Computed values

CaCr2O4 (Pnma) was studied in PBE+U, where its formation enthalpy equals -2.70 eV/atom. Experimentally, it has a formation enthalpy of -1830 kJ/mol (298 K, thermochemical tables). Within MACE-MPA-0 (machine-learned potential), Ga2NP (P-4m2) is found to have a formation enthalpy of -0.23 eV/atom. SrMn12Fe (Fm-3c) was studied in DFT-PBE, where its formation enthalpy equals 0.23 eV/atom. Ga4N2PAs (Pm) was studied in PET-OMat-S (machine-learned potential), where its formation enthalpy equals -0.14 eV/atom. Within DFT-r2SCAN, Ga3Al2Sb3Bi2 (R3m) (remark: doubtful: it includes the strain energy of another functional's geometry) is found to have a formation enthalpy of -0.13 eV/atom. Within DFT-PBE, TaNbC2 (P-6m2) is found to have a formation enthalpy of -0.48 eV/atom. chalcopyrite copper indium selenide was studied in DFT-PBEsol, where its formation enthalpy equals -0.41 eV/atom. As measured, it has a formation enthalpy of -200 kJ/mol. gamma-trisilicon tetranitride (Fd-3m) was studied in PBE+D3(BJ) (remark: doubtful: it includes the strain energy of another functional's geometry), where its formation enthalpy equals -1.29 eV/atom. When it is measured, the formation enthalpy is -776 kJ/mol (powder, oxide melt drop solution calorimetry).